DFT-HSE06 gives substitutional tin on the antimony site (Sn_Sb) (site 2 of 4) in Al1 As1 In4 Sb4 (space group Imm2) (1/12 substitution) a computed widest gap near the Fermi level of 0.312 eV and a computed gap between filled and empty levels of 0.000 eV.
LAK predicts that Al1 Ge2 O7 Y1 (space group C2) has a computed widest gap near the Fermi level of 4.653 eV and a computed gap between filled and empty levels of 4.653 eV.
DFT-r2SCAN predicts that ordered ZnSe0.8Te0.2 (space group Cm) has a computed widest gap near the Fermi level of 1.460 eV and a computed gap between filled and empty levels of 1.460 eV.
LAK predicts that ordered WSe1.5Te0.5 (space group P1) has a computed widest gap near the Fermi level of 1.118 eV and a computed gap between filled and empty levels of 1.118 eV.
PBE0 gives Br substituting for O in YBiO3 (space group R3c) (8.33% Br) a computed widest gap near the Fermi level of 2.412 eV and a computed gap between filled and empty levels of 0.000 eV. Experiment gives YBiO3 (defective fluorite-type cubic, Fm-3m) a smallest direct gap of 3.6 eV (film, spectroscopic ellipsometry and optical transmission).
DFT-PBEsol gives substitutional arsenic on the nitrogen site (As_N) in beta-TaNO (1/16 substitution) (remark: doubtful: the cell isn't fully relaxed) a computed widest gap near the Fermi level of 0.945 eV and a computed gap between filled and empty levels of 0.945 eV. In the lab, undoped TaNO (P21/c) shows a band gap of 2.29 eV.
HSE12s gives In1 Mg1 Rh1 Zr1 (space group F-43m) a computed widest gap near the Fermi level of 0.610 eV and a computed gap between filled and empty levels of 0.610 eV.
MGGAC gives a neutral In-on-P antisite (site 5 of 5) in In2Al6P5As3 (space group P3m1) (48-atom cell) a computed widest gap near the Fermi level of 0.868 eV and a computed gap between filled and empty levels of 0.000 eV.
DFT-r2SCAN gives a neutral vacant selenium site (Va_Se) (3-fold site) in Ba1 Cu4 Se3 (space group Cmcm) (supercell size: 32 atoms) a computed widest gap near the Fermi level of 0.487 eV and a computed gap between filled and empty levels of 0.487 eV.
DFT-HSE06 predicts that substitutional niobium on the vanadium site (Nb_V) (site 1 of 4) in F3 O3 V2 (space group P1) (1/12 substitution) (remark: doubtful) has a computed widest gap near the Fermi level of 3.065 eV.
B1WC predicts that a neutral Mg vacancy (site 2 of 2) in Mg2CdZnO4 (space group P4/mmm) (32-atom cell) has a computed widest gap near the Fermi level of 1.914 eV and a computed gap between filled and empty levels of 0.000 eV.
DFT (LDA) gives substitutional aluminum on the cadmium site (Al_Cd) (next to 1 S, 2 Se and 1 Te) in Cd6 S1 Se4 Te1 (space group P1) (1/18 substitution) a computed widest gap near the Fermi level of 0.331 eV and a computed gap between filled and empty levels of 0.000 eV.